According to DFT (PBEsol), the (100) face of Al₃Ag (C2/m, No. 12) (4.8 Å thick) (remark: doubtful: it includes the strain energy of another functional's geometry) has a surface energy of 0.9 J/m2. According to DFT (PBEsol), the (101̄0) face of wurtzite AlP (10.0 Å thick) has a mean distance to the nearest neighbour of 2.322 Å, a distance between the film's outermost nuclei of 8.219 Å and a shortest distance between two atoms of 2.255 Å. When BAs (F-43m) is measured, the volume is 13.63 Å³/atom (diffraction). At the PET-OMAD-S (machine-learned potential) level, cubic BAs (F4̄3m, No. 216) shows a volume of 14 Å³/atom. According to PBE+D3(BJ), a free-standing 2D crystal of InS (R3m, No. 160) (thickness 1 layer) has a mean distance to the nearest neighbour of 2.538 Å, a height between the outermost atoms of 5.198 Å and a lattice constant a of 3.876 Å. At the DFT (PBE) level, the (001) face of scheelite HfGeO₄ (5.3 Å thick) shows an ionization energy of 7.4 eV. At the optB88-vdW level, neutral Vac_N (site 2 of 2) in BN (P6̄m2, No. 187) (36-atom simulation cell, N-rich chemical potentials) (remark: doubtful: it includes the strain energy of another functional's geometry) shows a formation energy of 8.3 eV. At the DFT (PBEsol) level, GePb₃C₃Sn (Cm, No. 8) shows a mean distance from Pb to its 3 nearest neighbours of 2.330 Å. At the DFT (PBE) level, the (112̄0) face of InCuNi (P3m1, No. 156) (6.3 Å thick) shows a density of states within about 0.2 eV of the Fermi level of 0.641 states/eV per atom. At the HSE06@PBE level, a free-standing 2D crystal of SnPS₃ (R3̄, No. 148) (thickness 1 layer) shows a calculated band gap of 2.3 eV. According to DFT (PBE), ReTiSi (P6̄2m, No. 189) has a density of states within about 0.4 eV of the Fermi level of 0.283 states/eV per atom. According to DFT (PBEsol), the (001) surface of CsSbO2 (C2/c) (7.1 Å film) has an ionization energy of 4.4 eV. At the MACE-MPA-0 (machine-learned potential) level, neutral Vac_Zr (next to 6 N) in Zr₃Hf₃CN₅ (P2/m, No. 10) (24-atom supercell, elemental reference states) shows a formation energy of 2.8 eV. According to DFT-LDA, neutral Te_Ga in a sheet of GaTe (in-plane strain εxx = εyy = +2.4%, 36 atoms per cell) (remark: doubtful) has a work function of 4.6 eV. At the DFT (PBEsol) level, ordered Sc₁.₅Al₀.₅BN₃ (Cm, No. 8) shows a mean distance from B to its 4 nearest neighbours of 2.005 Å. At the DFT (PBE) level, Ba_K (6-fold site) in K₂Rb₂OBr₂ (Imm2, No. 44) (10% Ba doping) shows a lattice constant a of 5.313 Å, a lattice constant b of 5.580 Å, a lattice constant c of 17.24 Å and a change in volume per atom of 2.446 %. According to BLYP, the (001) face of orthorhombic NiGe (Pnma, No. 62) (11.5 Å thick) has a density of states within about 0.2 eV of the Fermi level of 0.475 states/eV per atom. According to DFT (PBEsol), the (110) surface of CuTe (Fm-3m) (5.7 Å film) has a work function of 4.7 eV. At the rev-vdW-DF2 level, WMo3Te8 (Pmm2) shows a calculated widest gap near the Fermi level of 0.726 eV and a calculated gap between filled and empty levels of 0.726 eV. According to BLYP, the (100) surface of Y2ScInN4 (I4/mmm) (11.9 Å film) has an ionization energy of 3.3 eV. According to DFT (PBE), the (010) face of ordered Cs₀.₅Rb₀.₅LuSe₂ (C2/m, No. 12) (8.4 Å thick) has a calculated smallest direct gap of 2.105 eV. In the lab, Bi2Se3 (Pnma) shows a = 11.83, b = 4.09, c = 11.62 Å (diffraction, on the paper's own axes). In the lab, Bi2Se3 (tetradymite, R-3m) shows a density of 7.51 g/cm³. At the DFT-LDA level, Bi₂Se₃ (Pnma, No. 62) shows a lattice constant a of 11.51 Å, a lattice constant b of 4.075 Å, a lattice constant c of 11.28 Å, a density of 8.224 g/cm³, a mean distance to the nearest neighbour of 2.785 Å and a shortest distance between two atoms of 2.737 Å. As measured, the (110) surface of GaAs (F-43m) has an electron affinity of 4.07 eV (single crystal, (110) face, photoelectric threshold minus gap). At the PBE+SOC level, the (110) face of ZB GaAs (8.0 Å thick) shows an electron affinity of 3.8 eV. At the DFT (PBE) level, the (100) face of Cd₂HgSeTe₂ (I4̄m2, No. 119) (6.9 Å thick) shows an ionization energy of 5.2 eV. According to PBE+D4, the (010) face of LiNa₂N₃O₆ (Imm2, No. 44) (10.3 Å thick) (remark: doubtful: it includes the strain energy of another functional's geometry) has a surface energy of 0.3 J/m2. At the DFT (PBEsol) level, the (010) face of Ni₂CoFe₅ (Cmm2, No. 35) (5.8 Å thick) shows a work function of 4.9 eV. According to MACE-MPA-0 (machine-learned potential), ordered CdSe₀.₂₅S₀.₇₅ (P4̄3m, No. 215) has a formation energy of -0.6 eV/atom. According to PBE+rVV10L, the (110) face of NiCoSi₄ (C2/m, No. 12) (10.8 Å thick) has a work function of 5.1 eV. At the PW91 level, ordered Cd₀.₅Zn₀.₅Te (R3m, No. 160) shows a formation energy of -0.4 eV/atom. At the rVV10 level, a free-standing 2D crystal of Pb₃SnO₄ (I4mm, No. 107) (thickness 1 layer) shows a calculated smallest direct gap of 2.321 eV. According to DFT (PBEsol), LaAgSb2 (P4/nmm) (remark: doubtful) has a density of states within about 0.2 eV of the Fermi level of 0.264 states/eV per atom. According to PET-MAD-S 1.6 (machine-learned potential), a neutral Cu vacancy (site 1 of 2) in LiCu3 (Fmmm) (under -0.5% of biaxial strain in the (110) plane, 32-atom cell, Cu-rich) has a formation energy of 1.2 eV. According to optB88-vdW, NbTa₂N₃ (P6̄2m, No. 189) has a density of states within about 0.2 eV of the Fermi level of 0.128 states/eV per atom.